Simulation summary

r²SCAN predicts that LaSO [No. 64] (-1.5% uniaxial strain parallel to [100]) has an average volume per atom of 19 Å^3/atom. In experiments on unstrained LaSO (Cmce), the volume is 19.43 Å³/atom (diffraction).
GGA-PBE predicts that CaCO3 [No. 62] has an average volume per atom of 13 Å^3/atom. Measurements on CaCO3 (Pnma) find a volume of 11.36 Å³/atom (diffraction).
GGA-PBEsol predicts that ZnInAlO4 [No. 74] has an average volume per atom of 11 Å^3/atom.
GGA-PBEsol predicts that Mg3ZrHf2O9 [P4/mmm] has an average volume per atom of 13 Å^3/atom.